## B3As2Sb (Cm, no. 8)
PBE+D2 results
calculated Eg: 0.90 eV

## AuCuFe2As2 (P-4m2)
LDA results
net magnetization: 0.70 Bohr magnetons per atom

## InGaPAs (R3m, no. 160)
SCAN results
remark: doubtful: it includes the strain energy of another functional's geometry
formation energy from the elements: -0.30 eV/atom

## ScGaN2 (Cm), -0.75% biaxial strain in the (001) plane
LDA results
calculated minimum direct band gap: 2.038 eV

## hafnium monosilicide (Cmmm, no. 65)
PBE results
cell volume per atom: 17.7 A^3/atom
expt.: HfSi (Pnma): volume 16.97 Å³/atom (diffraction)

## iron platinum (P-6m2, no. 187)
PET-OMat-S (machine-learned potential) results
cell volume per atom: 14.0 A^3/atom
expt.: FePt (P4/mmm): volume 13.70 Å³/atom (diffraction)

## Sn2InAg (P-6m2, no. 187)
WC results
formation energy from the elements: 0.04 eV/atom

## Ru3ZrC (Pm-3m, no. 221)
optB86b-vdW results
bulk elastic modulus: 275 GPa

## Ge3N4 (I-43d)
PBE results
cell volume per atom: 11.6 A^3/atom

## AlGa2As3 (I-4m2, no. 119)
PET-MAD-S 1.6 (machine-learned potential) results
bulk elastic modulus: 65 GPa

## Pb2TaSnO6 (P4/mmm)
MACE-MPA-0 (machine-learned potential) results
formation energy from the elements: -1.87 eV/atom

## Zn2Cd4S3Se3 (P3m1, no. 156)
revTPSS results
remark: doubtful: it includes the strain energy of another functional's geometry
formation energy from the elements: -0.56 eV/atom